- TaMoS4 (P-6m2), Cr substituting for Mo, under +1% of biaxial strain in the (0001) plane, 1 in 4: r2SCAN+rVV10 (remark: doubtful: the cells may differ in a second way, such as a distortion that only some of them made, so their differences needn't come from the stated change) density of states within about 0.4 eV of the Fermi level 0.313 states/eV per atom
- Sb2SeSTe (P2/m): PBE+D3(BJ) lattice constant a 7.028 Å, lattice constant b 4.063 Å, lattice constant c 9.760 Å, density 5.909 g/cm³, mean distance to the nearest neighbour 2.797 Å, β of the conventional cell 103.5 °
- rhombohedral ordered HfNCl0.5Br0.5 (R3m, #160), isolated sheet, 2-layer slab: PBE+D3(BJ) (remark: doubtful) ionization energy 6.01 eV
- ZnO: HSE06@PBE theoretical smallest direct gap 2.566 eV; vs measured: band gap = 3.3 eV (hexagonal)
- 2H-MoTe2 (P63/mmc), sheet, 4 layers: HSE06 hybrid DFT theoretical band gap 1.26 eV; vs measured: MoTe2 (P63/mmc): optical gap = 1.1 eV (nanostructure, 1 layer, absorption spectrum)
- rhombohedral TiSn3S7Te (R3m, #160), v_Sn (q = 0), supercell size: 24 atoms, reference: pure elements: DFT-LDA (remark: doubtful: a reported test of magnetic order or of stability may not show what is said of it) defect formation energy 2.67 eV
- rhombohedral HfSiC2 (11-20) (R3m, #160), d_slab = 6.6 Å: PBE0@PBE electron affinity 2.28 eV
- orthorhombic Rb2S3 (Cmc21, #36): DFT (PBE) lattice constant a 7.565 Å, lattice constant b 10.69 Å, lattice constant c 7.942 Å, density 2.762 g/cm³, mean distance to the nearest neighbour 2.591 Å, shortest distance between two atoms 2.105 Å; vs measured: a = 7.513, b = 10.375, c = 7.769 Å (diffraction, on the paper's own axes), density = 2.68 g/cm³
- monoclinic ordered Na0.5Li1.5CO3 (C2/m, #12): DFT (PBE) theoretical band gap 4.42 eV
- orthorhombic Ta2VC3 (010) (Immm, #71), d_slab = 4.4 Å: DFT (PBE) (remark: doubtful) density of states within about 0.2 eV of the Fermi level 0.412 states/eV per atom
- orthorhombic ScVSi4 (F222, #22): revPBE (remark: doubtful: it includes the strain energy of another functional's geometry) energy of formation -0.34 eV/atom
- In3AsSb2 (Cm), neutral Sb vacancy, 30-atom cell: DFT (PBE) mean outward shift of the defect site's first shell of neighbours -0.106 Å, largest shift of a host atom 0.714 Å
- WReMoS3Se3, isolated sheet: DFT (PBE) (remark: doubtful) work function 4.24 eV
- orthorhombic Al3BN4 (Cmc21, #36), Al_i (q = 0), 32 atoms/cell: HSE06 hybrid DFT theoretical widest gap near the Fermi level 1.583 eV, theoretical gap between filled and empty levels 1.313 eV, net spin moment of the cell 1 μB, largest spin moment on one atom 0.155 μB
- WMoO6 (Pm): rVV10 (remark: without LO-TO splitting) top optical phonon 1001 cm-1
- NbAl3, (100) slab, thickness of about 8 Å, with substitution of the outermost Al by W: DFT (PBE) work function 4.86 eV
- Ge3Si5 (Pm), As substituting for Si (site 1 of 5), 10% As: DFT (PBEsol) lattice constant a 6.798 Å, lattice constant b 3.918 Å, lattice constant c 6.769 Å, mean distance from the doped site to its 4 nearest neighbours 2.474 Å, change in volume per atom 0.759 %
- wurtzite CdTe (P63mc): bond-order (force field) volume 34.1 Å³/atom; vs measured: CdTe (F-43m): volume = 34.01 Å³/atom (diffraction)
- FeNiI4, Te_I (next to 3 Ni) in a sheet, 6.25% Te doping: revPBE (remark: doubtful: the moment doesn't fit the electron count, so bands are partly filled on this k-mesh) net spin moment of the cell 21.22 μB, largest spin moment on one atom 3.343 μB
- wurtzite AlP: HSE06@PBE theoretical band gap 2.67 eV; vs measured: AlP (cubic, F-43m): band gap = 2.4 eV (298 K)
- Li2IrReO6 (R-3): DFT (PBE) (remark: doubtful: the gap is so narrow that the bands may be crossed or inverted) theoretical band gap 0.14 eV
- orthorhombic ordered Sn0.75Si0.25O2 (Cmmm, #65), v_O (q = 0) (next to 3 Sn), 24 atoms/cell: HSE06@PBE theoretical widest gap near the Fermi level 2.300 eV, theoretical gap between filled and empty levels 2.300 eV
- tetragonal NiCuAl2 (P4/mmm, #123): AM05 density of states within about 0.4 eV of the Fermi level 0.241 states/eV per atom
- rhombohedral Co2Ni2Cu (10-11) (R-3m, #166), d_slab = 4.2 Å: DFT (PBEsol) surface energy 2.66 J/m2